Calculations on Ge8Si7C [R3m] with DFT (r2SCAN) yield a V/N of 20.2 Å³ per atom. Calculations on PtPd3 [Cmmm] with DFT-LDA yield a V/N of 14.3 Å³ per atom. With DFT-LDA, we obtain for hexagonal CsMgCl3 [P63/mmc] a V/N of 24.9 Å³ per atom. Calculations on tetragonal SrZn2Al2 [#123] with DFT (PBEsol) yield a V/N of 20.0 Å³ per atom. With DFT (PBEsol), we obtain for trigonal SrPtWO6 [#149] a V/N of 14.0 Å³ per atom. Calculations on triclinic PtO2F2 [#2] with rVV10 yield a V/N of 13.2 Å³ per atom. With PET-MAD-S 1.6 (machine-learned potential), we obtain for cubic MgHfRuAu [#216] a V/N of 16.9 Å³ per atom. With DFT (PBEsol), we obtain for BaZn2As2 [P4/mmm] a V/N of 21.5 Å³ per atom. As measured, BaZn2As2 (Pnma) has a volume of 23.19 Å³/atom (diffraction). Calculations on trigonal Cu2Al3 [#164] (under uniaxial strain of +1% in the [11-20] direction) with TM yield a V/N of 14.4 Å³ per atom. With MS2, we obtain for tetragonal YOsGe3 [#107] a V/N of 19.0 Å³ per atom. Calculations on B2 IrAl (biaxially strained by +0.75% in the (110) plane) with hybrid DFT (HSE06) yield a V/N of 13.4 Å³ per atom. Calculations on NiWF6 [R-3] with BEEF-vdW yield a V/N of 13.8 Å³ per atom. With optB86b-vdW, we obtain for TiNiPd2 [P4/mmm] (at 6 GPa) a V/N of 13.3 Å³ per atom. Calculations on rhombohedral HgZn3SeTe3 [#160] with r²SCAN+D3(BJ)-ATM yield a V/N of 28.3 Å³ per atom. Calculations on SrMnSn [P4/nmm] with PET-OMat-S (machine-learned potential) (remark: not the ground state) yield a V/N of 28.4 Å³ per atom. When it is measured, the volume is 28.01 Å³/atom (diffraction). Calculations on orthorhombic SnSi3 [#63] with SG4 yield a V/N of 22.8 Å³ per atom. With hybrid DFT (HSE06), we obtain for tetragonal RbClF [#139] a V/N of 25.7 Å³ per atom. With DFT (r2SCAN), we obtain for rhombohedral Li2NbAsO6 [#148] a V/N of 9.6 Å³ per atom. Calculations on tetragonal CaCoCu2O4 [#123] with hybrid DFT (HSE06) (remark: doubtful) yield a V/N of 12.5 Å³ per atom. With PET-OMat-S (machine-learned potential), we obtain for YTiNbIr2 [I-4m2] a V/N of 20.1 Å³ per atom. Calculations on monoclinic BaSnPbO3 [#9] with AM05 yield a V/N of 21.4 Å³ per atom. Calculations on tetragonal Hf4Cr [#87] with DFT (PBEsol) yield a V/N of 19.3 Å³ per atom. With DFT-LDA, we obtain for trigonal Zn2SeTe [#156] a V/N of 24.4 Å³ per atom. Calculations on Zn2HgAsI3 [Pm] (+1.6% biaxial strain in the (010) plane) with DFT (PBEsol) yield a V/N of 34.3 Å³ per atom.